Computed values

BS [P-3m1], fixed BSe cell; DFT-LDA (remark: without LO-TO splitting); highest-frequency Γ mode without LO–TO splitting 1036 1/cm; vs experiment: unstrained BS (rhombohedral, gamma-GaS type, R-3m): highest zone-centre phonon = 1047 cm⁻¹ (powder, 300 K, Raman spectroscopy)